According to DFT-LDA, Hf4ZrS10 (space group C2/m) (+3% shear strain between [010] and [001]) has a harmonic mean of the directional hole effective masses of 0.738 m_0.

According to SevenNet-l3i5 (machine-learned potential), SnZnCu2Se3Te (space group #8) has a bulk modulus K of 56 GPa.

According to r2SCAN meta-GGA, ScKTe4 (space group #125) (in the KGdTe4 lattice) has a calculated energy band gap of 0.26 eV.

At the LAK level, AcMnTeO6 (space group P312) (remark: doubtful: the average over energy may be far from the value at the Fermi level itself, and can even change the other way) shows an average DOS within approximately ±0.4 eV of the Fermi level of 0.274 states/eV per atom.

At the MACE-MPA-0 (machine-learned potential) level, Ti3SnN (space group Cmcm) (remark: without LO-TO splitting) shows a maximum zone-center phonon frequency (no LO-TO splitting) of 517 cm-1.

According to r2SCAN meta-GGA, tantalum digermanide (space group #139) has a formation energy of -0.14 eV per atom.

At the r2SCAN+rVV10 level, NbTlOBr4 (space group #5) ((010)-plane biaxial strain: -0.8%) shows an effective mass of electrons of 0.93 m_0.

According to vdW-DF2, Ni2VTe6 (space group #12) (at 6 GPa) has a calculated energy band gap of 0.00 eV.

At the GGA-PBEsol level, NpOSe (space group #129) shows a unit-cell parameter a of 3.812 Å, a length of lattice vector c of 6.876 Å, a mass per unit volume of 11.04 g cm⁻³, an average nearest-neighbour interatomic distance of 2.519 Å, a shortest Se–X distance (X in the first shell) of 2.994 Å and a largest Se–ligand distance in the first coordination shell of 3.218 Å. In the lab, it shows a = 3.873, c = 6.924 Å (100 K, diffraction).

According to PBEsol+SOC, Ru7Rh (space group #225) (in the RhCo7 lattice) has an average DOS within approximately ±0.2 eV of the Fermi level of 0.732 states/eV per atom.

According to HLE17, Co7Cr (space group #123) has a net magnetic moment μ of 1.89 μB/atom.

According to r2SCAN meta-GGA, Al3AgEu (space group #107) has an isotropic aggregate VS of 2.684 km s⁻¹ and a θD^el of 322.6 K.

At the PET-OMat-S (machine-learned potential) level, IrTiO3 (space group #161) (remark: without LO-TO splitting) shows a maximum zone-center phonon frequency (no LO-TO splitting) of 536 cm-1.

According to WC, LuCaNaF6 (space group #143) has a calculated minimum direct band gap of 7.526 eV.

According to r2SCAN meta-GGA, rutile tin dioxide (under +2.25% shear between [110] and [001]) has an elastic strain energy of 1.913 meV atom⁻¹ and a σ_shear of 2.250 GPa.

At the GGA-PBEsol level, Mg2CdZnO4 (space group Pm) (-0.8% uniaxial strain along [100]) shows an elastic strain energy of 0.311 meV atom⁻¹ and a stress along the uniaxial loading direction (positive for tension) of -0.761 GPa.

According to SevenNet-l3i5+D3(BJ) (machine-learned potential), Ti2N2O (space group Cmc21) has a bulk modulus K of 67 GPa.

At the r2SCAN+D3(BJ) level, CClN (space group #59) (at 1.5 GPa) (remark: without LO-TO splitting) shows a maximum zone-center phonon frequency (no LO-TO splitting) of 2272 cm-1. In experiments on CClN (Pmmn) at ambient pressure, the highest zone-centre phonon is 2210 cm⁻¹ (polycrystal, 78 K, Raman).

According to r2SCAN meta-GGA, MnIr3Al2 (space group P-3m1) (spins up-up-down-down) has a calculated energy band gap of 0.00 eV.

According to HSE06 hybrid DFT, Ag2CdGeSe3Te (space group Cm) has a calculated minimum direct band gap of 0.755 eV.

According to PBEsol+DMFT, RuMoNb2 (space group #123) has a maximum long-time d-shell magnetic moment in the paramagnetic phase of 0.061 Bohr magnetons, a maximum equal-time d-shell moment of 1.717 Bohr magnetons and a quasiparticle mass enhancement factor m*/mb of 1.117.

According to r2SCAN+D3(BJ), ruthenium tetroxide (space group #15) (at 1.5 GPa) has a cell volume per atom of 13.5 Å3/atom.

According to r2SCAN meta-GGA, FrCrF6 (space group R-3m) (spins ferromagnetic) has a spin polarisation of the electronic states near the Fermi level of 100 % and a maximum local spin moment of 1.146 Bohr magnetons.

According to PET-OMat-S (machine-learned potential), Nb3Si2 (space group #127) ((110)-plane biaxial strain: -1%) has a cell volume per atom of 15.9 Å3/atom.